Calculated properties

HSE06@PBE gives Ag6BiSbSe6 (R3) a theoretical lowest direct band-gap energy E_dir of 1.939 eV.
MS2 gives MgScS2I (I-4m2, tetragonal) a theoretical lowest direct band-gap energy E_dir of 2.611 eV.
PBEsol gives Ba2CaTi3O9 (Amm2, orthorhombic) (under biaxial strain of +1.5% in the (001) plane) a theoretical lowest direct band-gap energy E_dir of 2.666 eV.
HSE03 predicts that half-Heusler ZrCoAs has a theoretical lowest direct band-gap energy E_dir of 2.561 eV.
PBEsol gives ordered Mg0.5Zn0.5O (Ima2, orthorhombic) (uniaxial strain ∥ [010]: +1.5%) a theoretical lowest direct band-gap energy E_dir of 1.707 eV. In the lab, Mg0.5Zn0.5O (alloy, P63mc) shows a band gap of 4.5 eV (film).
PBEsol predicts that La2ScAlO6 (P4/mmm) (at 8 GPa) has a theoretical lowest direct band-gap energy E_dir of 2.808 eV.
PBE predicts that Ga8PAs7 (Cm) (+1.8% shear strain between [001] and [010]) has a theoretical lowest direct band-gap energy E_dir of 0.256 eV.
HSE06@PBE predicts that InGaO3 (R3c, rhombohedral) has a theoretical lowest direct band-gap energy E_dir of 3.354 eV. Measurements on InGaO3 (β-Ga2O3 type, C2/m) find a band gap of 3.3 eV (approximate).
PBEsol gives TiSi2O6 (C2, monoclinic) a theoretical lowest direct band-gap energy E_dir of 4.317 eV.
PBE0@PBE gives Al5InSb4As2 (Cm) a theoretical lowest direct band-gap energy E_dir of 1.756 eV.
SCAN predicts that In2GaPAs2 (Cm, monoclinic) (uniaxial strain ∥ [001]: +0.5%) has a theoretical lowest direct band-gap energy E_dir of 0.423 eV.
HSEsol gives delafossite copper indium oxide (R-3m, rhombohedral) a theoretical lowest direct band-gap energy E_dir of 2.558 eV.
PBE predicts that Ba2SI2 (Ibam) has a theoretical lowest direct band-gap energy E_dir of 2.746 eV.
PBE0@PBE gives wurtzite ZnSe (P63mc) (-1.5% biaxial strain in the (0001) plane) a theoretical lowest direct band-gap energy E_dir of 2.956 eV. Measurements on unstrained ZnSe (wurtzite, P63mc) find a band gap of 2.83 eV (300 K, direct).
HSE06@PBE predicts that Ca2ZrPbO6 (P4/mmm) has a theoretical lowest direct band-gap energy E_dir of 3.717 eV.
r2SCAN0 gives AgScNb2O7 (I-4m2) (at 2.5 GPa) a theoretical lowest direct band-gap energy E_dir of 2.868 eV.